* orthorhombic AlCu [Imma, No. 74]: EAM (force field) V/N 15 Å3/atom [experimental value: AlCu (C2/m): volume = 14.03 Å³/atom (diffraction)]
* tetragonal Sr2HfTiO6 [I4/m, No. 87], +2% biaxial strain in the (110) plane: DFT (PBEsol) V/N 13 Å3/atom
* rutile SnO2 [P42/mnm]: rev-vdW-DF2 V/N 13 Å3/atom [experimental value: volume = 11.91 Å³/atom (diffraction)]
* cubic Ti3InN4 [Pm-3m, No. 221]: DFT (PBEsol) V/N 10 Å3/atom
* monoclinic K2SnBr6: DFT (PBE) V/N 36 Å3/atom
* WZ GaAs: DFT (PBEsol) V/N 23 Å3/atom [experimental value: GaAs (F-43m): volume = 22.59 Å³/atom (diffraction)]
* MnPtNi6 [P4/mmm]: DFT (PBEsol) V/N 11 Å3/atom
* spinel Co3Se4 [Fd-3m, No. 227]: MACE-MPA-0 (machine-learned potential) V/N 17 Å3/atom [experimental value: Co3Se4 (C2/m): volume = 16.29 Å³/atom (diffraction)]
* Ga3BAs4 [P-43m]: MACE-MPA-0 (machine-learned potential) V/N 21 Å3/atom
* orthorhombic PbZrO3 [Amm2, No. 38], -0.8% biaxial strain in the (001) plane: LAK V/N 15 Å3/atom [experimental value: unstrained PbZrO3 (Amm2): volume = 14.36 Å³/atom (diffraction)]
* rhombohedral CuGaPCl [R3m, No. 160]: PET-MAD-S 1.6 (machine-learned potential) V/N 20 Å3/atom
* delta′-NbN [P63/mmc]: DFT-LDA V/N 10 Å3/atom [experimental value: volume = 10.55 Å³/atom (diffraction)]
* Y2TlAs3 [P-6m2]: DFT (PBEsol) V/N 25 Å3/atom
* orthorhombic AuCuHg2Si2 [F222, No. 22], at 15 GPa: SevenNet-l3i5 (machine-learned potential) V/N 16 Å3/atom
* monoclinic Hf4PtSi3 [Pm, No. 6]: MACE-MPA-0 (machine-learned potential) V/N 18 Å3/atom
* orthorhombic GaAl4Sb5 [Imm2, No. 44]: DFT (PBEsol) V/N 29 Å3/atom
* 2H-Si, -1% biaxial strain in the (10-10) plane: LAK V/N 20 Å3/atom [experimental value: unstrained Si (Fd-3m): volume = 20.02 Å³/atom (300 K, diffraction)]
* cubic Laves phase LaAl2 [Fd-3m, No. 227]: DFT (r2SCAN) V/N 22 Å3/atom
* LaYO3 [P3m1], +3% uniaxial strain along [11-20]: PET-OMAD-S+D3(BJ) (machine-learned potential) (remark: doubtful: it relaxed to a cell whose proportions differ from the given one's by over 8%) V/N 15 Å3/atom
* orthorhombic RuCoPtSi6 [Imm2, No. 44]: DFT (PBEsol) V/N 14 Å3/atom
* rock-salt HfN [Fm-3m], at 4.5 GPa: DFT-LDA V/N 11 Å3/atom [experimental value: HfN (Fm-3m) at ambient pressure: volume = 11.53 Å³/atom (diffraction)]
* rhombohedral ZnHfH6 [R-3m, No. 166], at 20 GPa: DFT (PBEsol) V/N 6 Å3/atom
* Ga2AlPAs2 [Imm2], -0.5% biaxial strain in the (001) plane: GFN1-xTB (tight binding) V/N 23 Å3/atom
* KZnP [P63/mmc], +2% biaxial strain in the (0001) plane: revPBE V/N 27 Å3/atom [experimental value: unstrained KZnP (P63/mmc): volume = 24.48 Å³/atom (diffraction)]
* cubic Cs2RbInF6 [Fm-3m, No. 225], -1.5% uniaxial strain along [111]: DFT (PBEsol) V/N 21 Å3/atom
* triclinic Ta2NbWSe8 [P-1, No. 2]: DFT (PBE) V/N 22 Å3/atom
* hexagonal In2GaAlO6 [P-6m2, No. 187]: DFT (r2SCAN) V/N 11 Å3/atom
* trigonal NbWS2Se2 [P3m1, No. 156]: DFT-LDA V/N 19 Å3/atom
* NaLiSc2S4 [P4/mmm]: rev-vdW-DF2 V/N 18 Å3/atom
* tetragonal SrAl2ZrO6 [I-42m, No. 121], at 2.5 GPa: DFT-LDA V/N 10 Å3/atom
* In2AsSb [P-4m2], -0.75% biaxial strain in the (100) plane: PET-OMAD-S+D3(BJ) (machine-learned potential) V/N 30 Å3/atom
* hexagonal HfMoN2 [P-6m2, No. 187]: DFT (PBEsol) V/N 12 Å3/atom